{"compound": "ordered Ga0.5Al1.5PBi", "space_group": "R3m, no. 160", "system": "-1.5% isotropic strain within the (0001) plane", "method": "PBEsol+D3(BJ)", "theoretical bandgap [eV]": 0.0}
{"compound": "calcium orthogermanate", "space_group": "Pbam, no. 55", "method": "AM05", "theoretical bandgap [eV]": 2.9}
{"compound": "AuK3SeS", "space_group": "R3c, no. 161", "method": "DSH", "theoretical bandgap [eV]": 4.5}
{"compound": "yttrium niobate", "space_group": "I41/amd, no. 141", "method": "DFT-HSE06", "theoretical bandgap [eV]": 5.7, "experimental value": "YNbO4 (monoclinic fergusonite, C2/c): band gap 4.55 eV (powder, UV-vis diffuse reflectance)"}
{"compound": "Cd4Zn2SeTe5", "space_group": "P3m1, no. 156", "system": "(0001) biaxial strain, ε_∥ = +3%, ε_⊥ = 0", "method": "r2SCAN50", "theoretical bandgap [eV]": 3.5}
{"compound": "IrPSe", "space_group": "P213", "method": "DFT (LDA)", "theoretical bandgap [eV]": 1.3}
{"compound": "3C-silicon carbide", "system": "+3% isotropic strain within the (111) plane", "method": "DFT-HSE06", "theoretical bandgap [eV]": 2.1, "experimental value": "unstrained SiC (beta, F-43m): band gap 2.4 eV"}
{"compound": "ZnPd2Hf3", "space_group": "P4mm, no. 99", "method": "DFT-HSE06", "theoretical bandgap [eV]": 0.0}
{"compound": "In2Ba3As3P", "space_group": "C2, no. 5", "method": "HISS", "theoretical bandgap [eV]": 1.8}
{"compound": "zinc-blende BP", "space_group": "F-43m", "system": "+1% uniaxial strain along [110]", "method": "DFT-HSE06", "theoretical bandgap [eV]": 1.9, "experimental value": "unstrained BP (zinc blende, F-43m): band gap 2.0 eV"}
{"compound": "ordered Ga0.5Al0.5N", "space_group": "R3m, no. 160", "method": "HSE12s", "theoretical bandgap [eV]": 4.2}
{"compound": "ordered Ba0.5Sr2.5SiO5", "space_group": "Fmm2, no. 42", "method": "r2SCAN+D3(BJ)", "theoretical bandgap [eV]": 4.4}
{"compound": "ordered ZrS0.4Se1.2Te0.4", "space_group": "P3m1, no. 156", "method": "DFT-HSE06", "theoretical bandgap [eV]": 0.0}
{"compound": "AuPt5", "space_group": "P4/mmm, no. 123", "system": "-1.2% isotropic strain within the (001) plane", "method": "DFT-HSE06", "theoretical bandgap [eV]": 0.0}
{"compound": "ordered Mg0.6Zn0.4O", "space_group": "R-3m, no. 166", "system": "at 4 gigapascals", "method": "DFT-PBEsol", "theoretical bandgap [eV]": 3.0}
{"compound": "ordered Ga0.75Al0.25P0.5As0.5", "space_group": "P3m1, no. 156", "method": "DFT-r2SCAN", "theoretical bandgap [eV]": 1.5}
{"compound": "I-copper tungsten sulfide", "method": "DFT-HSE06", "theoretical bandgap [eV]": 2.4, "experimental value": "optical gap 2.1 eV (roughly, at an unstated temperature, by diffuse reflectance, on a powder)"}
{"compound": "CuCa3Sr", "space_group": "Pm-3m, no. 221", "system": "keeping the SrCa3Pt lattice", "method": "DFT-r2SCAN", "theoretical bandgap [eV]": 0.0}
{"compound": "TaVC2", "space_group": "R-3m, no. 166", "system": "keeping the HfTaC2 lattice", "method": "DFT-HSE06", "theoretical bandgap [eV]": 0.0}
{"compound": "GaIrTiMg", "space_group": "F-43m, no. 216", "system": "uniaxially strained by +1% along [111]", "method": "DFT (LDA)", "theoretical bandgap [eV]": 0.9}
{"compound": "dicalcium germanide", "space_group": "Fm-3m, no. 225", "method": "TASK", "theoretical bandgap [eV]": 1.2}
{"compound": "AgCuTi4Zr2N2", "space_group": "I4/mmm, no. 139", "method": "DFT-HSE06", "theoretical bandgap [eV]": 0.0}
{"compound": "NaScTe2", "space_group": "R3m, no. 160", "system": "keeping the ScAgTe2 lattice", "method": "GW (G0W0@r2SCAN)", "theoretical bandgap [eV]": 2.3, "experimental value": "unstrained NaScTe2 (R-3m): band gap 1.2 eV (powder, optical absorption)"}
{"compound": "CuFeN", "space_group": "P4/nmm, no. 129", "system": "at 12 gigapascals", "method": "DFT (LDA)", "theoretical bandgap [eV]": 0.0}
{"compound": "Ba2TiNbO6", "space_group": "Fm-3m", "system": "at 4 GPa", "method": "DFT-HSE06", "theoretical bandgap [eV]": 0.0}
{"compound": "ordered Ga0.5Al0.5Sb", "space_group": "R3m, no. 160", "system": "at 4 gigapascals", "method": "DFT-PBEsol", "theoretical bandgap [eV]": 0.6}
{"compound": "AuSi", "space_group": "Pnma, no. 62", "system": "keeping the AuAl lattice", "method": "DFT (LDA)", "theoretical bandgap [eV]": 0.0}
{"compound": "GaAl2Co2Ir", "space_group": "I4/mmm, no. 139", "method": "DFT-r2SCAN", "theoretical bandgap [eV]": 0.0}
{"compound": "indium monosulfide", "space_group": "R3m, no. 160", "method": "LDA+SOC", "theoretical bandgap [eV]": 0.6, "experimental value": "InS (Pnnm): band gap 1.9 eV (single crystal, 300 K, optical measurements)"}
{"compound": "InCd2CuSe4", "space_group": "Cm, no. 8", "method": "DFT-HSE06", "theoretical bandgap [eV]": 0.7, "experimental value": "InCd2CuSe4 (alloy, F-43m): band gap 1.05 eV"}
{"compound": "ordered In0.2Al0.8Sb0.6As0.4", "space_group": "R3m, no. 160", "system": "keeping the GaAl4Sb3As2 lattice", "method": "HISS+SOC", "theoretical bandgap [eV]": 1.3}
{"compound": "IrRh3", "space_group": "Pm-3m, no. 221", "system": "uniaxially strained by +3% along [001]", "method": "DFT-HSE06", "theoretical bandgap [eV]": 0.0}